First-principles data

Q: What does RPBE give for Sr(NO3)2 in Pa-3?
A: The a is 8.173 Å.
Experimentally, Sr(NO3)2 (Pa-3) has a = 7.78 Å (293 K).

Task: estimate the r2SCAN result for orthorhombic CoP.
Answer: a 5.004 Å, unit-cell edge length b 3.259 Å and c lattice constant 5.546 Å
Experimentally, it has a = 5.08, b = 3.28, c = 5.59 Å (powder X-ray diffraction, on the paper's own axes).